Computed values

Measurements on PbO2 (P42/mnm) find a volume of 13.87 Å³/atom (diffraction). According to rVV10, beta-PbO<sub>2</sub> has a volume per atom of 15.0 Å³ per atom. Experimentally, KClO3 (P21/m) has a = 4.657, b = 5.591, c = 7.099 Å (single crystal, single-crystal X-ray diffraction, on the paper's own axes). At the vdW-DF3-opt2 level, monoclinic KClO<sub>3</sub> shows an a-axis lattice constant of 4.624 Å, a b of 5.553 Å, a unit cell dimension c of 6.862 Å and a beta of 108.18 °. As measured, Sb2S3 (Pnma) has a band gap of 1.68 eV. According to r2SCAN0, orthorhombic Sb<sub>2</sub>S<sub>3</sub> has a computed band gap of 2.70 eV. In the lab, TiNi (Pm-3m) shows a = 3.019 Å (CsCl type). According to r2SCAN-L, CsCl-type TiNi has an a-axis lattice constant of 2.998 Å. At the DFT (r2SCAN) level, MnSiO3 in P21/c shows a spin moment at the Mn site of 4.19 Bohr magnetons. Experiment gives PrRu4P12 (Im-3) a = 8.049 Å (skutterudite). According to vdW-DF2, PrRu4P12 in No. 204 has an a-axis lattice constant of 8.348 Å. According to r2SCAN+D4, monoclinic Bi<sub>3</sub>O<sub>4</sub>Cl in C2/c has an E<sub>f</sub> of -1.40 eV atom⁻¹. At the r2SCAN+D3 level, trigonal CaMg<sub>2</sub>Bi<sub>2</sub> in P-3m1 shows a computed direct band gap of 1.23 eV.